* HgPt (P4/mmm): BLYP enthalpy of formation 0.28 eV per atom
* PbTlI3 (Cmcm): r²SCAN-L enthalpy of formation -0.76 eV per atom
* ZrTe3O8 (Ia-3): r²SCANh enthalpy of formation -1.74 eV per atom
* B2 PdAl (Pm-3m): revPBE+D3 enthalpy of formation -0.90 eV per atom; vs experiment: PdAl (phase not stated): formation enthalpy = -0.95 eV/atom
* Tl3AsSe3 (R3m): r²SCANh enthalpy of formation -0.40 eV per atom
* monoclinic LiBO2: r²SCAN+D4 enthalpy of formation -2.57 eV per atom; vs experiment: formation enthalpy = -1019.2 kJ/mol (monoclinic, 298 K)
* AlB2-type TaB2 (P6/mmm): optB86b-vdW enthalpy of formation -0.66 eV per atom; vs experiment: formation enthalpy = -209.2 kJ/mol (298 K)
* rutile NiF2 (P42/mnm): r²SCAN+U enthalpy of formation -2.31 eV per atom; vs experiment: formation enthalpy = -651 kJ/mol (298 K, thermochemical tables)
* Ag8SiS6 (Pna21): r²SCAN+rVV10 (remark: it relaxed far from the starting structure) enthalpy of formation -0.29 eV per atom
* rock-salt MnO (Fm-3m): PBE+D3 (remark: D3 may have made this false) enthalpy of formation -1.40 eV per atom; vs experiment: formation enthalpy = -385.1 kJ/mol (cubic, 298 K)
* HfAu3 (Pmmn): r²SCAN+D3 enthalpy of formation -0.52 eV per atom
* Hg2SO4 (P2/c): MS2 enthalpy of formation -0.94 eV per atom; vs experiment: formation enthalpy = -740 kJ/mol (298.15 K, CODATA evaluation of measurements)